Task: estimate the PET-OMAD-S (machine-learned potential) result for AlGa2As2Sb(100) in #119 (8.4 Å thick).
Answer: surface energy 0.61 J/m2

Q: What does DFT-PBE give for the zirconium platinum silicide ZrPtSi in #62?
A: The volume is 16.5 Å³/atom.
When ZrPtSi (Pnma) is measured, the volume is 16.17 Å³/atom (295 K, diffraction).

Q: What does DFT (LDA) give for a sheet of SiSSe in P3m1 (2 layers) (remark: doubtful)?
A: The ionization potential is 5.91 eV.

Task: estimate the DFT (r2SCAN) result for a Si_{N} center in Al3NP2 in #21 (1 of 4 replaced).
Answer: theoretical gap between filled and empty levels 0.000 eV

Q: What does hybrid DFT (HSE06) give for a sheet of BiSbSe3 in #160 (layer number N = 1) (remark: doubtful)?
A: The ionization potential is 5.99 eV.

Task: estimate the SevenNet-l3i5 (machine-learned potential) result for a neutral Ta vacancy in ZrTaN2 in P-6m2 (36-atom cell, from the pure elements).
Answer: formation energy 3.17 eV

Task: estimate the DFT-PBE result for the (10-10) surface of K2TiF6 in P-3m1 (5.0 Å film).
Answer: surface energy 0.20 J/m2

Task: estimate the MACE-MPA-0 (machine-learned potential) result for a neutral V_{Hf} center in rock-salt hafnium(III) nitride in #225 (32-atom supercell, Hf-rich conditions).
Answer: formation energy 1.91 eV